formula, space group, case, experiment, method, remark, result
trigonal AgCuAl3, "P3m1, no. 156", -, -, EAM (force field), without LO-TO splitting, highest phonon wavenumber at q = 0 (without LO–TO splitting) 288 cm⁻¹
AlSb, -, -, highest zone-centre phonon = 319 cm⁻¹ (infrared reststrahlen reflectivity), PBEsol, without LO-TO splitting, highest phonon wavenumber at q = 0 (without LO–TO splitting) 312 cm⁻¹
delafossite InCuO2, "R-3m, no. 166", -, volume = 13.60 Å³/atom (diffraction), PBEsol, -, mean atomic volume 13.5 Å³/atom
wurtzite MgSe, -, -, "MgSe (zinc blende, F-43m): band gap = 4.05 eV (300 K)", B3LYP, -, calculated lowest direct bandgap 4.094 eV
tetragonal LaRhSi3, "I4mm, no. 107", -, "a = 4.269, c = 9.829 Å (BaNiSn3 type, powder x-ray diffraction)", PBEsol, -, unit-cell edge length a 4.239 Å; unit-cell parameter c 9.790 Å; D_calc 6.154 g/cc; mean nearest-neighbour (NN) spacing 2.519 Å
3R-ScCuO2, -, "(10-10)-plane biaxial strain: +3%, cell clamped out of plane", -, PBEsol, doubtful, effective mass of electrons 0.74 m₀
zinc-blende BP, F-43m, -, band gap = 2.0 eV (298 K), HSE06@PBE, -, calculated band gap 1.96 eV
TlGaPAs, R3m, -, -, PBEsol, -, C44 28.80 GPa; Poisson's ratio (Voigt–Reuss–Hill average) 0.274; longitudinal wave velocity of the polycrystalline aggregate 4.045 km s⁻¹; polycrystalline transverse sound velocity 2.257 km s⁻¹; elastic-constant Debye temperature T_D 256.4 K
rhombohedral Al4C3, "R-3m, no. 166", under 8 GPa, Al4C3 (R-3m) at ambient pressure: volume = 11.42 Å³/atom (diffraction), r2SCAN, -, mean atomic volume 10.9 Å³/atom
antifluorite Na2Se, "Fm-3m, no. 225", "(111)-plane biaxial strain: +1%, cell clamped out of plane", -, PBEsol, -, "strain energy per atom 0.807 meV/atom; average in-plane normal stress (+ tensile, − compressive) 0.584 GPa"
Al, -, under 5 GPa, Al (Fm-3m) at ambient pressure: volume = 16.60 Å³/atom (diffraction), EAM (force field), -, mean atomic volume 15.7 Å³/atom
TaNbWC3, I4mm, -, -, r2SCAN, -, calculated band gap 0.00 eV
tetragonal ScAu2, "I4/mmm, no. 139", -, -, PBEsol, without LO-TO splitting, highest phonon wavenumber at q = 0 (without LO–TO splitting) 219 cm⁻¹
kotulskite (PdTe), -, under 2 GPa, -, PBE, -, lowest optical-branch frequency at the BZ center (negative for an imaginary mode) 76.57 cm⁻¹
TaTiMo2, P2/m, -, -, EAM (force field), -, mean atomic volume 16.6 Å³/atom
rock salt TaC, "Fm-3m, no. 225", (001) in-plane biaxial strain of +0.8%, -, r2SCAN, -, lowest optical-branch frequency at the BZ center (negative for an imaginary mode) 512.9 cm⁻¹
B3 BeTe, -, uniaxial strain ∥ [111]: +1%, "unstrained BeTe (zincblende, F-43m): hole mobility = 20 cm²/(V s) (298 K)", PBEsol on HSE06 bands + SOC, -, "isotropically averaged electron mobility μ_e at 300 K 424.3 cm²/(V s); electron mobility along the stress direction at 300 K 457.3 cm²/(V s); electron mobility μ_e at 300 K averaged over directions normal to the stress axis 407.8 cm²/(V s); orientation-averaged mobility of holes at 300 K 777.5 cm²/(V s); μ_p (∥ stress, 300 K) 392.6 cm²/(V s); mean hole mobility transverse to the applied stress at 300 K 969.9 cm²/(V s)"
tetragonal ZrAg, "P4/nmm, no. 129", constrained to the TiAg lattice, -, PBEsol, doubtful, c-axis electron-phonon resistivity at 300 K 17.33 uOhm cm; λ 0.327
hexagonal TiNbAlC, "P-6m2, no. 187", -, -, r2SCAN, -, mean atomic volume 14.1 Å³/atom
hexagonal close-packed Os, -, under 1.5 GPa, -, PBEsol, -, relative change in volume ΔV/V_0 -0.342 %
hexagonal Hf2RuC, "P63/mmc, no. 194", -, -, PBEsol, -, electrical resistivity at 300 K 35.4 uOhm cm
rock salt SrO, "Fm-3m, no. 225", under 3 GPa, SrO (Fm-3m) at ambient pressure: volume = 17.01 Å³/atom (diffraction), rigid-ion Morse (force field), -, mean atomic volume 16.4 Å³/atom
rock salt LaTe, "Fm-3m, no. 225", under 1.5 GPa, -, r2SCAN, -, DOS near E_F (about ±0.2 eV) 0.658 states/eV per atom; mean Fermi velocity ⟨v_F⟩ 6.830 10⁵ m/s; direction-averaged Drude plasma frequency 5.069 eV; direction-averaged ρλ 13.96 10⁻¹⁶ Ω m²
B2 MgAu, Pm-3m, -, volume = 17.31 Å³/atom (diffraction), PBE, -, mean atomic volume 18.0 Å³/atom